Simulation summary

ScAlN2 [Cmmm, orthorhombic]; r2SCAN (remark: doubtful: the cell and its end members may not have kept one structure); energy of mixing from AlN and ScN in the P42/mnm structure 87.83 meV/atom
rutile SnO2 [P42/mnm]; vdW-DF-C09; volume 12.6 Å³ per atom [measured: volume = 11.91 Å³/atom (diffraction)]
rutile GeO2, -1% uniaxial strain along [001]; SG4; computed smallest direct gap 1.721 eV [measured: unstrained GeO2 (rutile, P42/mnm): band gap = 4.68 eV]
Ga2Se2Te [I41md, tetragonal], -1.5% biaxial strain in the (110) plane; PET-MAD-S 1.6 (machine-learned potential); volume 28.4 Å³ per atom [measured: unstrained Ga2Se2Te (I41md): volume = 28.26 Å³/atom (diffraction)]
wurtzite AlP [P63mc], -0.8% biaxial strain in the (0001) plane; GLLB-SC; computed band gap 3.31 eV [measured: unstrained AlP (zincblende, F-43m): band gap = 2.45 eV (298 K, indirect)]
1T-PtSe2 [P-3m1], +1.5% shear strain between [11-20] and [0001]; r²SCAN+SOC; density of states within about 0.2 eV of the Fermi level 0.144 states/eV per atom
In6P3SbAs2 [C2/m, monoclinic]; PBEsol; density of states within about 0.4 eV of the Fermi level 0.453 states/eV per atom; shear modulus (Hill average) 30.64 GPa; Young's modulus (Hill average) 80.66 GPa; highest zone-centre vibration of the computed cell 263.0 cm⁻¹; Poisson's ratio (Hill average) 0.316; longitudinal speed of sound in a polycrystal 4.172 km/s
Pb2Zn3S2Te3 [R3m, rhombohedral]; HSE06; mean electron mass 0.57 electron masses
Ti3IrRh2 [P4/mmm, tetragonal]; PBEsol; lowest optical phonon at the zone centre (negative if imaginary) 71.24 cm⁻¹
Pd2Tl3 [P-3m1, trigonal], -0.8% biaxial strain in the (10-10) plane; r2SCAN; lattice constant c 5.606 Å; density 12.41 g/cm³; mean distance to the nearest neighbour 2.801 Å; shortest distance from Pd to its first shell of neighbours 2.789 Å; longest distance from Pd to its first shell of neighbours 3.186 Å; strain normal to the (10-10) plane 1.030 %
Fe2Ni3Pd [P4/mmm, tetragonal]; MS-PBEl; net moment 1.30 μB per atom
CsTlHfF6 [P312, trigonal]; PBEsol; volume 23.7 Å³ per atom
Cu2ZnSnS4 [I-4, tetragonal], -1.5% uniaxial strain along [001]; PET-OMat-S+D3(BJ) (machine-learned potential); volume 19.5 Å³ per atom [measured: unstrained Cu2ZnSnS4 (I-4): volume = 20.02 Å³/atom (293 K, diffraction)]
TiRu4Zn2Ge [P4/mmm]; HSE06; density of states within about 0.2 eV of the Fermi level 0.649 states/eV per atom
W2Pt3 [I4/mmm, tetragonal]; PET-OMat-S (machine-learned potential); volume 15.6 Å³ per atom
Sc2ZnAl [P4/mmm, tetragonal], +3% biaxial strain in the (110) plane, other dimensions held; r2SCAN; density of states within about 0.2 eV of the Fermi level 0.607 states/eV per atom; mean Fermi velocity 3.809 10⁵ m/s; energy relative to the unstrained cell 20.78 meV/atom; mean in-plane stress, positive in tension 5.422 GPa
CsNa2P [Pmmn]; PBEsol+D3(BJ); transverse speed of sound in a polycrystal 1.823 km/s; elastic Debye temperature 197.1 K
HfTiSe4 [P2/m, monoclinic], +2% biaxial strain in the (100) plane; optB88-vdW; computed band gap 0.00 eV
Sn8PbSi [I-4]; MS-B86bl (remark: doubtful: it includes the strain energy of another functional's geometry); energy of formation 0.08 eV per atom
Y3In [P4/mmm, tetragonal]; rMS-RPBEl; density of states within about 0.2 eV of the Fermi level 1.135 states/eV per atom; mean Fermi velocity 2.266 10⁵ m/s
ReVB2 [Amm2, orthorhombic]; r2SCAN; lowest optical phonon at the zone centre (negative if imaginary) 227.7 cm⁻¹
Hf2ZrSSe5 [Cm], +2% biaxial strain in the (001) plane, other dimensions held; r²SCAN+D3(BJ) (remark: without LO-TO splitting); top optical phonon 283 cm⁻¹
WRu3Si4 [R3, rhombohedral], +1.5% shear strain between [11-20] and [1-100]; optB88-vdW; density of states within about 0.2 eV of the Fermi level 0.581 states/eV per atom
KRbTl2O2 [Cm, monoclinic], -1.6% biaxial strain in the (010) plane; PBEsol+D3; energy relative to the unstrained cell 1.988 meV/atom; mean in-plane stress, positive in tension -0.858 GPa
V2Os [P-3m1, trigonal]; HSE06 (remark: without LO-TO splitting); top optical phonon 313 cm⁻¹
Cu2MnSiS3Te [Cm, monoclinic]; HSE06 (remark: not the ground state); net moment 0.62 μB per atom
Al4PN3 [P-43m, cubic]; HSE06; hole mass (harmonic mean over directions) 0.590 m_e
InGa3P3As [R3m, rhombohedral]; r2SCAN; lowest optical phonon at the zone centre (negative if imaginary) 51.82 cm⁻¹
MoGaSb [I4mm, tetragonal]; vdW-DF; volume 18.8 Å³ per atom
HgGa4P4Te [R3m, rhombohedral]; OFR2; volume 22.3 Å³ per atom
Fe5Al2 [R-3m, rhombohedral]; EAM (force field); bulk modulus 142 GPa
Ti5Ga [Cmmm, orthorhombic], +2% uniaxial strain along [001]; SevenNet-0 (machine-learned potential) (remark: doubtful: it relaxed to a cell whose proportions differ from the given one's by over 8%; without LO-TO splitting); top optical phonon 177 cm⁻¹